First-principles data

crystal; symmetry; functional; high-frequency dielectric constant ε∞ (r2SCAN); measured
tetragonal vanadium pentoxide; P4/n, tetragonal; r²SCAN; 5.37; V2O5 (Pmmn): electronic permittivity 4
rhombohedral Rb3K3BaHfNb6O21; R3, rhombohedral; r²SCAN; 4.89; -
CaFe2O4-type CaCo2O4; -; r²SCAN; 7.51; -
Cs5TlSc2(BO3)4; P-3m1; r²SCAN; 3.57; -
KCu3S2; P-3m1; r²SCAN; 5.61; -
monoclinic ordered Mg0.25Cd0.25Zn0.5Te; Pm, monoclinic; r²SCAN; 6.86; -
rhombohedral Mg5Sn3(CN2)2N6; R-3m, rhombohedral; r²SCAN; 5.02; -
monoclinic Cd3Ga2As2Se2S; Cm, monoclinic; r²SCAN; 8.24; -
cubic intermetallic LiZrRhSn; F-43m, cubic; r²SCAN; 16.77; -
cubic silver tetraiodozincate; Fd-3m, cubic; r²SCAN; 5.47; -
AgAl2AsTe2; I-4m2; r²SCAN; 7.91; -
MgMoO4; C2/m; r²SCAN; 2.43; -
monoclinic ordered Zr0.5Ti0.5O2; Pc, monoclinic; r²SCAN; 5.56; -
Cs2PbCl2F2; I4/mmm; r²SCAN; 2.86; -
tetragonal CaHgTi2O6 (calcium mercury titanium oxide); I-42m, tetragonal; r²SCAN; 6.75; -
SrCdO2; R-3m; r²SCAN; 3.67; -
monoclinic bismuth iodate sulfate; P21/c, monoclinic; r²SCAN; 4.18; -
rhombohedral BeGaAsTe; R3m, rhombohedral; r²SCAN; 9.27; -
trigonal mercuric oxide; P3221, trigonal; r²SCAN; 5.52; -
YIn11N12; Pmc21; r²SCAN; 8.22; -
SrHfV2WO11; Cc; r²SCAN; 4.04; -
half-Heusler ZrCoBi; -; r²SCAN; 18.64; -
orthorhombic silver metasilicate; Cmc21, orthorhombic; r²SCAN; 4.29; -
tetragonal Zn3Al2Si7Se4; P-4m2, tetragonal; r²SCAN; 9.25; -
KSi3As3; Pmn21; r²SCAN; 7.65; -
trigonal YGeAsO6; P-31c, trigonal; r²SCAN; 3.65; -
Ruddlesden–Popper Sr3Ti2O7; I4/mmm; r²SCAN; 4.90; electronic permittivity 4.7 (powder, infrared reflectivity fit)
cubic zinc oxide; F-43m, cubic; r²SCAN; 4.51; ZnO (wurtzite, P63mc): electronic permittivity 3.75
C2H2B3N3; R3m; r²SCAN; 3.71; -
alpha-molybdenum ditelluride; -; r²SCAN; 15.45; electronic permittivity 20.3 (2H, in the basal plane, infrared reflectivity)
tetragonal BeCdSn2P4 (beryllium cadmium tin phosphide); I-4, tetragonal; r²SCAN; 10.34; -
triclinic ThGe4S6; P-1, triclinic; r²SCAN; 8.23; -